Computed values

monoclinic NbK₂Cl₂Br₄ in C2/m, monoclinic; PBEsol; volume 29.1 Å³/atom
rhombohedral C₅N₄ in R3c, rhombohedral, biaxially strained by +1% in the (112̄0) plane; HSE12; onset of strong absorption (10 per μm) 8.414 eV; reflectance at 589 nm 5.819 %; refractive index at 589 nm 1.636; extinction coefficient at 589 nm 0.000; refractive index at 193 nm 1.866; extinction coefficient at 193 nm 0.000
orthorhombic PdAg₂O₂ in Immm, orthorhombic, biaxially strained by -1% in the (010) plane; WC; theoretical band gap 0.00 eV
rhombohedral Al₃InN₂As₂ in R3m, rhombohedral; HSE06 (remark: doubtful: it includes the strain energy of another functional's geometry); formation energy -0.44 eV/atom
tetragonal Fe₅Ge₃ in I4/mcm, tetragonal; BEEF-vdW; theoretical band gap 0.00 eV
rhombohedral LiBa₂O₂F in R3̄m, rhombohedral; HSE06; formation energy -2.68 eV/atom
ScGe3O6H3 in R3m; r²SCAN; formation energy -1.46 eV/atom
rhombohedral NiCo₄WSi₉ in R3m, rhombohedral, -1.2% [11̄00] uniaxial strain; r²SCAN+rVV10; density of states within about 0.4 eV of the Fermi level 0.308 states/eV per atom
orthorhombic NiPt₄RuSi₄ in Amm2, orthorhombic, +0.5% [100] uniaxial strain; HSE06; density of states within about 0.2 eV of the Fermi level 0.345 states/eV per atom
orthorhombic PbCO₃ in Pmmn, orthorhombic; r²SCAN; volume 12.4 Å³/atom [experimental value: PbCO3 (Pnma): volume = 13.50 Å³/atom (diffraction)]
BaLaPSe in R3m, on the lattice of SrLaPSe; HSE06; electron effective mass 0.33 m_e
tetragonal CoMo₃V₄ in P4/mmm, tetragonal; PBEsol (remark: doubtful: two programs disagree under PBEsol); refractive index at 589 nm 3.479; extinction coefficient at 589 nm 4.206; extinction coefficient at 193 nm 2.721
wolframite WNiO₄, up-up-down-down antiferromagnetic order; HLE16; largest spin moment on one atom 1.499 μB [experimental value: WNiO4 (P2/c): ordered moment = 2.25 μB (single crystal, for Ni, single-crystal neutron diffraction)]
tetragonal Sn₄NiMn in P4/mmm, tetragonal; BEEF-vdW (remark: not the ground state); density of states within about 0.2 eV of the Fermi level 0.538 states/eV per atom; spin polarisation near the Fermi level -4.90 %; largest spin moment on one atom 3.403 μB
Au2CuAs in P4/mmm; PET-MAD-S 1.6 (machine-learned potential); elastic constant C11 175.7 GPa; elastic constant C12 86.21 GPa; elastic constant C13 96.58 GPa; elastic constant C33 127.2 GPa; elastic constant C44 -6.03 GPa
tetragonal InCr₂Hf in P4/mmm, tetragonal; r²SCAN (remark: not the ground state); bulk modulus 109 GPa
trigonal ZrSc₂Sr₃O₉ in P3̄m1, trigonal; PBEsol; volume 13.8 Å³/atom
orthorhombic Cu₃Fe in Cmcm, orthorhombic; PBEsol; magnetic moment 0.00 μB/atom
tetragonal AlAgMg₂Te₄ in I4̄2m, tetragonal; HSE06; volume 32.3 Å³/atom
rhombohedral LiK₂Rb₃Sb₂ in R3̄m, rhombohedral; r²SCAN; formation energy -0.57 eV/atom
hexagonal Al₃Ga₂NiLu₃ in P6̄2m, hexagonal; SCAN; theoretical band gap 0.00 eV
Rh4Pt6NiRu in P-1; r²SCAN; density of states within about 0.4 eV of the Fermi level 1.245 states/eV per atom; spin polarisation near the Fermi level -1.88 %; largest spin moment on one atom 1.059 μB
monoclinic Zn₂Ge₃ in C2/m, monoclinic; r²SCAN; density of states within about 0.2 eV of the Fermi level 0.366 states/eV per atom
CSe2 in Cmce; evGW0+BSE; binding energy of the lowest direct exciton 2.136 eV; refractive index at 589 nm with excitons 1.966
tetragonal Cs₂SeCl₂Br₄ in I4/mmm, tetragonal; HSE06; lattice constant a 7.645 Å; lattice constant c 11.01 Å; density 3.796 g/cm³; mean distance to the nearest neighbour 2.796 Å
tetragonal ZnBa₃As₂O in P4/mmm, tetragonal; r²SCAN; lattice constant a 4.669 Å; lattice constant c 10.69 Å; density 4.584 g/cm³; mean distance to the nearest neighbour 2.526 Å; shortest distance from As to its first shell of neighbours 2.276 Å; longest distance from As to its first shell of neighbours 2.276 Å
cubic Ru₃Cr in Pm3̄m, cubic, +1.6% [001] uniaxial strain; HSE06; theoretical band gap 0.00 eV
orthorhombic Ru₂LaCP in Cmcm, orthorhombic; PBEsol; volume 15.2 Å³/atom
MnCr2SiSe6 in R3, -2% biaxial strain in the (0001) plane; PBEsol+DMFT; largest lasting moment of a d shell in the paramagnet 4.338 μB; largest instantaneous moment of a d shell 4.397 μB
hexagonal MgSe in P6₃/mmc, hexagonal; r²SCAN+rVV10; shear modulus (Hill average) 17.97 GPa; Young's modulus (Hill average) 48.62 GPa; Poisson's ratio (Hill average) 0.353
Sn2Ge5Se3Te4 in Cm, +3% biaxial strain in the (100) plane, other dimensions held; r²SCAN; energy relative to the unstrained cell 13.45 meV/atom; mean in-plane stress, positive in tension 2.405 GPa
cubic ZnPtCoTi in F4̄3m, cubic, in the TiCoNiZn lattice; PBEsol; largest spin moment on one atom 0.703 μB